* C15H12F2O2 [P-1]: r²SCAN r2SCAN Eg w/o SOC 3.24 eV
* RbZn2BO3Br2 [R32]: r²SCAN r2SCAN Eg w/o SOC 4.30 eV; vs measured: optical gap = 5.79 eV (UV absorption edge)
* PtSrF6 [R-3]: r²SCAN r2SCAN Eg w/o SOC 3.26 eV
* C5H6N4O [P21]: r²SCAN r2SCAN Eg w/o SOC 2.25 eV
* C8H6O5Pb [P21/c]: r²SCAN r2SCAN Eg w/o SOC 3.41 eV
* AgYSeS [R-3m]: r²SCAN r2SCAN Eg w/o SOC 1.95 eV
* FrF5 [C2/c]: r²SCAN r2SCAN Eg w/o SOC 1.28 eV
* strontiofluorite (SrF2): r²SCAN r2SCAN Eg w/o SOC 7.60 eV